First-principles data

## AlMo3 (No. 166)
EAM (force field) results
V/N: 16.1 Å³ per atom

## In2GaAl3P6 (No. 115), under biaxial strain of -3% in the (110) plane
GFN1-xTB (tight binding) results
V/N: 22.4 Å³ per atom

## demicheleite-(Cl) (BiSCl) (No. 62)
PBE+D3(BJ) results
V/N: 25.3 Å³ per atom
experimental value: volume 25.33 Å³/atom (diffraction)

## Zr2SiPb (No. 31), -2% axial strain in the [010] direction
MACE-MPA-0 (machine-learned potential) results
V/N: 21.2 Å³ per atom

## zinc-blende AlN
PBEsol results
V/N: 10.5 Å³ per atom
experimental value: AlN (P63mc): volume 10.43 Å³/atom (diffraction)

## Ga4N2PAs (P3m1), +1.5% uniaxial strain along [0001]
MACE-MPA-0 (machine-learned potential) results
V/N: 16.8 Å³ per atom

## B2 LiAu
PBE+SOC results
V/N: 15.0 Å³ per atom

## SnGeSi2O8 (No. 35)
r2SCAN results
V/N: 9.2 Å³ per atom

## Pb2SeS (No. 123), +1.6% axial strain in the [001] direction
PBE results
V/N: 29.0 Å³ per atom

## Ga6AlN7 (C2/m)
PBE results
V/N: 9.5 Å³ per atom

## Sr2HfZrO6 (No. 12)
MACE-MPA-0 (machine-learned potential) results
V/N: 14.2 Å³ per atom

## NbP (No. 194)
PBE results
V/N: 19.4 Å³ per atom

## O3-NaScO2, under biaxial strain of +1.5% in the (0001) plane
PBE results
V/N: 12.3 Å³ per atom
experimental value: unstrained NaScO2 (R-3m): volume 11.77 Å³/atom (diffraction)

## Ir2PtNiSi4 (Amm2)
PET-OMat-S (machine-learned potential) results
V/N: 13.5 Å³ per atom

## SbBP2 (No. 115)
PET-OMat-S (machine-learned potential) results
V/N: 18.3 Å³ per atom

## IrNi3GeSi3 (No. 6), under biaxial strain of +0.75% in the (001) plane
PBEsol results
V/N: 12.9 Å³ per atom

## Ca3In2As4 (Pnnm), +1.5% biaxial strain in the (010) plane
MACE-MPA-0 (machine-learned potential) results
V/N: 27.1 Å³ per atom

## Co3NiSi8 (No. 65), under biaxial strain of +1.6% in the (001) plane
PBEsol results
V/N: 12.8 Å³ per atom

## perovskite CsCdF3, +2.4% axial strain in the [001] direction
PBE+D3 results
V/N: 18.9 Å³ per atom

## CdMgSSe (No. 156)
PET-OMAD-S+D3(BJ) (machine-learned potential) results
V/N: 24.5 Å³ per atom

## Li2LaIn (Fm-3m)
RPBE+D3 results
V/N: 23.0 Å³ per atom

## CuAu-type InGaP2
WC results
V/N: 23.1 Å³ per atom

## Cd5S4Se (No. 160), under biaxial strain of +0.8% in the (10-10) plane
SevenNet-l3i5 (machine-learned potential) results
V/N: 27.1 Å³ per atom

## Ag2Cu2Al (Immm), +1.2% biaxial strain in the (100) plane
PBE results
V/N: 15.1 Å³ per atom